Simulation summary

According to HSE06, ilmenite-type CaSnO₃ has a cell volume per atom of 13.4 Å^3/atom. As measured, it has a volume of 13.29 Å³/atom (diffraction). At the MS0 level, Pd2CuSn (Pmma) (remark: doubtful: it includes the strain energy of another functional's geometry) shows a formation energy of -0.39 eV per atom. According to MACE-MPA-0 (machine-learned potential), MnFe₅GeGa (Amm2, No. 38) (+1% axial strain in the [010] direction) has a cell volume per atom of 12.2 Å^3/atom. According to SevenNet-0 (machine-learned potential), Cu₂Cr₃TaS₈ (R3̄m, No. 166) (remark: not the ground state) has a K0 of 91 GPa. According to optB86b-vdW, PtPdZnGa (P4mm, No. 99) has a N(E) within ~0.2 eV of EF of 0.286 states/eV per atom and a mean Fermi speed of 8.129 10⁵ m/s. According to PBEsol, SnTiO₃ (I4/m, No. 87) has a mh* (harmonic average over directions) of 0.756 m_0. At the PBEsol level, Ag₇Zn₃ (C2/m, No. 12) (biaxially strained by -2% in the (001) plane) shows a N(E) within ~0.2 eV of EF of 0.247 states/eV per atom, an energy difference ΔE with respect to the unstrained lattice of 5.256 meV per atom and an average in-plane stress (σxx + σyy)/2 (tensile > 0) of -2.583 GPa. At the PBEsol level, ScSi₂ (Cmcm, No. 63) shows a K0 of 100 GPa. At the HSE06+D3 level, C₈H₉NOS (P1̄, No. 2) (external pressure of 4.5 GPa) shows a computed bandgap of 4.34 eV. According to PBEsol+SOC, PtNi4 (I4/m) (+2.4% biaxial strain in the (001) plane, other dimensions held) has a computed bandgap of 0.00 eV. At the optB88-vdW level, Ba6Zn2CdIn3 (Immm) shows a N(E) within ~0.4 eV of EF of 0.753 states/eV per atom. At the LDA level, NbCrPt₆ (P4/mmm, No. 123) shows a N(E) within ~0.2 eV of EF of 0.812 states/eV per atom, a spin polarization around the Fermi energy of 62.95 % and a maximum site-projected spin moment of 3.078 Bohr magnetons.